First-principles data

- Nb2AlC MAX phase (P63/mmc): revPBE lattice constant a 3.130 Å, lattice constant c 13.998 Å; vs experimental value: a = 3.107, c = 13.888 Å (X-ray diffraction)
- SrB6 (Pm-3m): rev-vdW-DF2 lattice constant a 4.182 Å; vs experimental value: a = 4.199 Å (cubic)
- monoclinic B2S3 (P21/c): optB88-vdW lattice constant a 3.958 Å, lattice constant b 10.771 Å, lattice constant c 18.702 Å, cell angle β 97.84 degrees
- BaHgSe2 (Pmc21): revPBE lattice constant a 4.486 Å, lattice constant b 15.378 Å, lattice constant c 7.832 Å; vs experimental value: a = 4.358, b = 14.881, c = 7.59 Å (153 K, diffraction, on the paper's own axes)
- ZnO: PBE+D3 lattice constant a 3.255 Å, lattice constant c 5.255 Å; vs experimental value: a = 3.24, c = 5.196 Å (wurtzite)
- LuNiC2 (Amm2): DFT-LDA lattice constant a 3.374 Å, lattice constant b 4.420 Å, lattice constant c 5.823 Å; vs experimental value: a = 3.447, b = 4.473, c = 5.979 Å (orthorhombic CeNiC2-type, Amm2 setting, powder XRD, on the paper's own axes)
- YAlO3 (Pnma): revPBE lattice constant a 5.419 Å, lattice constant b 7.488 Å, lattice constant c 5.242 Å; vs experimental value: a = 3.68 Å (perovskite, cubic or pseudocubic cell, on the paper's own axes)
- cementite-type Pd3Si: GGA-PBEsol lattice constant a 5.714 Å, lattice constant b 7.542 Å, lattice constant c 5.270 Å; vs experimental value: a = 5.735, b = 7.555, c = 5.26 Å (diffraction, on the paper's own axes)
- cubic RbBH4 (F-43m): r²SCAN lattice constant a 6.932 Å
- Li2SO4·H2O (P21): AM05 lattice constant a 5.550 Å, lattice constant b 4.865 Å, lattice constant c 8.259 Å, cell angle β 106.82 degrees; vs experimental value: a = 5.455, b = 4.869, c = 8.176 Å (diffraction, on the paper's own axes)
- η-AuSn4 (Ccce): HSE lattice constant a 6.599 Å, lattice constant b 11.798 Å, lattice constant c 6.534 Å; vs experimental value: a = 6.547, b = 11.757, c = 6.496 Å (X-ray diffraction, on the paper's own axes)
- LiH (Fm-3m): PBE0 lattice constant a 3.991 Å; vs experimental value: a = 4.08 Å (NaCl type, 298 K)
- Na2CdGe2S6 (Cc): SCAN lattice constant a 7.292 Å, lattice constant b 12.649 Å, lattice constant c 11.620 Å, cell angle β 98.61 degrees
- Ba4Ge3S9Cl2 (P63): r²SCAN lattice constant a 9.893 Å, lattice constant c 12.159 Å; vs experimental value: a = 9.82, c = 12.054 Å (293 K, diffraction)
- D023 HfAl3 (I4/mmm): r²SCAN lattice constant a 3.979 Å, lattice constant c 17.090 Å; vs experimental value: a = 3.988, c = 17.157 Å (diffraction)
- 211 MAX phase Ta2AlC: r2SCAN+rVV10 lattice constant a 3.068 Å, lattice constant c 13.911 Å; vs experimental value: a = 3.07, c = 13.8 Å (MAX phase)
- NaCl-type TbN: revTPSS lattice constant a 4.920 Å; vs experimental value: a = 4.933 Å (NaCl type)
- YCl3 (C2/m): rVV10 lattice constant a 6.864 Å, lattice constant b 11.908 Å, lattice constant c 6.279 Å, cell angle β 111.39 degrees; vs experimental value: a = 6.92, b = 11.94, c = 6.44 Å (diffraction, on the paper's own axes)
- KYbSiS4 (P21): GGA-PBEsol lattice constant a 6.358 Å, lattice constant b 6.426 Å, lattice constant c 8.575 Å, cell angle β 107.84 degrees; vs experimental value: a = 6.316, b = 6.557, c = 8.571 Å (single crystal, 298 K, single-crystal X-ray diffraction, on the paper's own axes)
- BaSn5 (P6/mmm): r2SCAN0 lattice constant a 5.319 Å, lattice constant c 7.252 Å; vs experimental value: a = 5.37, c = 7.097 Å (hexagonal, single crystal, 300 K, single-crystal X-ray diffraction)
- rocksalt CeN: HSE lattice constant a 5.183 Å; vs experimental value: a = 5.021 Å (B1)
- ZnBr2 (I41/acd): HSE (remark: it relaxed far from the starting structure) lattice constant a 12.669 Å, lattice constant c 21.363 Å; vs experimental value: a = 11.389, c = 21.773 Å (diffraction)
- LuNiSi3 (Cmmm): optB88-vdW lattice constant a 3.915 Å, lattice constant b 20.858 Å, lattice constant c 3.910 Å
- A15 Nb3Al (Pm-3n): BLYP lattice constant a 5.259 Å; vs experimental value: a = 5.186 Å (cubic)